NaInSb₂ (Aem2) by r2SCAN+rVV10 → volume 30.7 Å³ per atom
rutile HfO₂ (P4₂/mnm) by HSEsol → volume 12.3 Å³ per atom [observed: HfO2 (P21/c): volume = 11.53 Å³/atom (diffraction)]
Cd₂Te₃O₈ (P1) by r2SCAN meta-GGA → volume 17.3 Å³ per atom
Cs₂Ni₂W₃O₁₂ (P2₁3) by r2SCAN+U → volume 16.7 Å³ per atom
AlZr₄N₃ (P6₃/mmc) by DFT (PBEsol) → volume 13.9 Å³ per atom
Sc4HO2 (P-42m) by r2SCAN+rVV10 → volume 15.9 Å³ per atom
InSiSe₃ (C2/m) by r2SCAN+rVV10 → volume 25.1 Å³ per atom
Rb₃KBa₄Ti₄Nb₄O₂₄ (R3m) by DFT (PBEsol) → volume 13.0 Å³ per atom
Gd2O3 (P-1) by r2SCAN meta-GGA → volume 14.4 Å³ per atom [observed: Gd2O3 (Ia-3): volume = 15.70 Å³/atom (diffraction)]
LiBO2 (Pna21) by r2SCAN meta-GGA → volume 7.2 Å³ per atom [observed: LiBO2 (P21/c): volume = 9.26 Å³/atom (diffraction)]
HoAuS₂ (R3̄m) by r2SCAN+rVV10 → volume 25.8 Å³ per atom
Th₃As₄ (Pnma) by HSE06 hybrid DFT → volume 26.9 Å³ per atom